Computed values

We ran LDA+SOC on cubic IrRhCdGa (F-43m, No. 216) (remark: without LO-TO splitting) and found that its top zone-centre optical mode is 218 cm^-1.

Experiment gives unstrained ZnMoO4 (P2/c) a highest zone-centre phonon of 878 cm⁻¹ (powder, FT-Raman). When monoclinic ZnMoO4 (P2/c, No. 13) (-4.5% biaxial strain parallel to (100), zero out-of-plane strain) is calculated with PET-OMat-S (machine-learned potential) (remark: without LO-TO splitting), the top zone-centre optical mode is 850 cm^-1.